Simulation summary

Y2Ir5P2 (R-3m, rhombohedral) by r2SCAN -> bulk modulus B 215 GPa
luzonite-type In0.25Ga0.75P (P-43m, cubic) by r²SCAN+rVV10 -> net magnetic moment μ 0.00 μB/atom
CaFe2O4-type SrY2O4, temperature: 700 by Boltzmann equation in r²SCAN -> lattice thermal conductivity (κxx + κyy + κzz)/3 at 700 K (r2SCAN, BTE) 2.05 W/mK, κ_lat along the lowest-conductivity axis (T = 700 K, BTE, r²SCAN) 1.52 W/mK, lattice thermal conductivity anisotropy ratio κ_max/κ_min at 700 K (BTE, r2SCAN) 1.98, mean relative phonon linewidth at 700 K (BTE, r2SCAN) 6.84 %, relative coherence contribution to the lattice thermal conductivity at 700 K (BTE, r2SCAN) 31.41 %
zinc-blende MgTe by r²SCAN, of the electrons alone, at long wavelengths -> refractive index anisotropy (Δn) 0.000, refractive index (RI) 2.227
BaSr2Sn3O9 (C2, monoclinic) by r²SCAN+rVV10 -> volumetric mass density 6.69 g/cm3, ΔE vs. competing phases 11 meV per atom, E_coh 5.36 eV atom⁻¹
ZrCu2Cd (Fm-3m) by isotropic Eliashberg theory in r²SCAN -> superconducting Tc within the isotropic approximation to Eliashberg theory 0.0 K
Y2Pt3Cu (P6_3/mmc, hexagonal) by r2SCAN -> net magnetic moment μ 0.00 μB/atom
ilmenite ZnSnO3 by r²SCANh -> V/N 11.3 A^3/atom
scheelite-type BaMoO4 by r²SCAN with the gap of HSE06, with independent particles -> largest principal static electronic refractive index n(0) 1.95, Wemple–DiDomenico oscillator energy 9.1 eV
Sr3Mg7Ga4 (C2/m), (001) surface by r2SCAN -> surface energy γ 0.73 J/m2
BaLaBi (I4/mmm) by r²SCAN, with independent particles -> imaginary refractive index k of the film at 193 nm 1.82, film refractive index at 193 nm 1.01
Ca2Ga2SeS4 (P-3m1) by r²SCAN+rVV10 -> rigidity modulus 23 GPa, Young's modulus E 58 GPa
defect chalcopyrite HgGa2Se4 (I-4, tetragonal), (103) slab by r2SCAN -> surface energy γ 0.45 J/m2
InAl2F9 (P321, trigonal) by r2SCAN -> net magnetic moment μ 0.00 μB/atom
monoclinic BaBiO3 (C2/m, monoclinic), (111) slab by r²SCAN+rVV10 -> surface energy γ 0.81 J/m2
Hf4C3N (C2/m) by r2SCAN -> line resistivity at 8 nm linewidth and 300 K (square cross-section, r2SCAN) 30.4 μΩ-cm
MgSb2Te4 (R-3m, rhombohedral) by AMSET without the carriers' screening of phonons (r²SCAN's bands fitted to HSE06's, with spin-orbit coupling) -> POP share of the total electron scattering rate at 900 K (pure crystal) 93 %, ratio of the maximum n-type power factor along the best axis to the worst-axis power factor at the same carrier concentration (AMSET, 900 K) 1.1, n-type PF_max at 900 K (AMSET, best axis) 46.2 μW/(cm K²), σ (AMSET, ne = 10¹⁹ cm⁻³, T = 900 K) 64 S/cm, AMSET-calculated mobility at 900 K for an electron concentration of 10¹⁹ cm⁻³ 36 cm²/Vs
NaLi2Bi (Fm-3m, cubic) by r²SCAN+rVV10 -> volumetric mass density 4.91 g/cm3, ΔE vs. competing phases -17 meV per atom, E_coh 2.33 eV atom⁻¹
W2AlSi3 (P4mm) by r²SCAN, from the Fermi surface -> average plasma frequency ωp 3.57 eV
AsSe2 (C2, monoclinic) by HSE06 -> calculated smallest direct gap 2.18 eV, calculated band gap with SOC 1.93 eV
La3Dy (I4/mmm, tetragonal) by r2SCAN -> volumetric mass density 6.72 g/cm3, N(EF) 1.64 per eV per atom
Cu2ZrAl (P4/mmm) by r²SCAN, with independent particles -> imaginary refractive index k of the film at 365 nm 2.77, film refractive index at 365 nm 2.58
YHf2Ru3 (P4/mmm) by r2SCAN -> volumetric mass density 11.71 g/cm3, ΔE vs. competing phases -1 meV per atom, E_coh 6.65 eV atom⁻¹, N(EF) 0.29 per eV per atom
SrSeO4 (P21/c), (011) surface by r2SCAN -> ionization potential (IP) 7.60 eV
wurtzite-derived orthorhombic ZnSnN2 (Pna2_1, orthorhombic), (110) slab by r²SCAN+rVV10 (remark: may be polar) -> surface energy γ 1.82 J/m2
Ca3Ni4Si4 (Immm, orthorhombic), (103) slab, spin-unpolarized by r2SCAN -> surface energy γ 1.19 J/m2
Ag10Si4O13 (P-1, triclinic) by HSE06 -> calculated smallest direct gap 1.68 eV
Pr2ThS5 (Pnma, orthorhombic) by r2SCAN -> formation energy per atom -2.38 eV atom⁻¹
Sc2CoAl4Si2 (I4/mmm, tetragonal) by r²SCAN with the coupling to phonons -> γ (r2SCAN, with SOC correction if any) 5.53 mJ/(mol K²)
Ca3WO6 (P21/c) by r²SCANh (remark: without LO-TO splitting) -> highest Γ-point phonon frequency 828 cm-1; vs measured: highest zone-centre phonon 810 cm⁻¹ (polycrystal, Raman)
Ba2Bi2Te5 (P-3m1, trigonal) by r²SCAN+rVV10 -> lattice thermal conductivity along the most conductive direction at room temperature (BTE, r2SCAN) 1.62 W/mK
Nd2Rh3Pb5 (Cmc2_1, orthorhombic) by r2SCAN -> V/N 23.4 A^3/atom